Calculations on SiSn (#187) (+2.25% (0001) biaxial strain) with MS2 yield a calculated electronic band gap of 0.25 eV.
With RPBE, we obtain for zinc oxide (ZnO) (#216) (P = 5 GPa) a calculated electronic band gap of 0.71 eV. Experimentally, ZnO (zinc blende, F-43m) at ambient pressure has a band gap of 3.27 eV.
With WC, we obtain for MgZnO2 (R-3m) (+1.5% biaxial strain in the (11-20) plane) a calculated electronic band gap of 2.38 eV. In experiments on Mg0.5Zn0.5O (alloy), the band gap is 4.5 eV (film, metastable solid solution).
Calculations on Mo3Ni (#221) with WC yield a calculated electronic band gap of 0.00 eV.
With r2SCAN, we obtain for zinc-blende copper(I) bromide a calculated electronic band gap of 0.89 eV. In experiments on it, the band gap is 2.94 eV (cubic, 293 K).
Calculations on aluminum nitride (AlN) (P = 2 GPa) with GW (G₀W₀@PBE) yield a calculated electronic band gap of 5.89 eV. In experiments on AlN (2H, P63mc) at ambient pressure, the band gap is 6.2 eV (300 K).
Calculations on Si2GeSn (Pmm2) (+2.25% biaxial strain in the (001) plane, other dimensions held) with PW91 yield a calculated electronic band gap of 0.00 eV.
With GW (G₀W₀@PBE), we obtain for rock-salt RbI (Fm-3m) a calculated electronic band gap of 6.15 eV. Experiment gives RbI (Fm-3m) a band gap of 6.1 eV (rocksalt).
Calculations on K2Te (Fm-3m) (+2% uniaxial strain along [001]) with PBE yield a calculated electronic band gap of 2.13 eV.
Calculations on silicon carbide (SiC) (#187) with LDA yield a calculated electronic band gap of 0.00 eV. Experimentally, SiC (hexagonal, P63mc) has a band gap of 3.26 eV.
With GW (G₀W₀@PBE), we obtain for antifluorite Li2S (Fm-3m) (-1% uniaxial strain along [111]) a calculated electronic band gap of 5.05 eV.
Calculations on cubic strontium fluoride (#225) (-3.6% (001) biaxial strain) with PW91 yield a calculated electronic band gap of 7.14 eV.